Calculated properties

In experiments on SrRuO3 (Pnma), the ordered moment is 1.4 μB (for Ru, at a low temperature, by neutron diffraction, on a powder). Calculations on SrRuO3 (space group P4/mbm, no. 127) with PBEsol yield a density of states within about 0.2 eV of the Fermi energy of 0.491 states/eV per atom and a maximum spin magnetic moment on a single atom of 1.174 Bohr magnetons.

When GeS0.25Se0.75 (alloy, Pnma) is measured, the band gap is 1.27 eV (nanostructure, diffuse reflectance). Calculations on ordered GeS0.25Se0.75 (space group Pm, no. 6) (uniaxially strained by +1.2% along [100]) with r2SCAN yield a calculated E_g of 1.29 eV.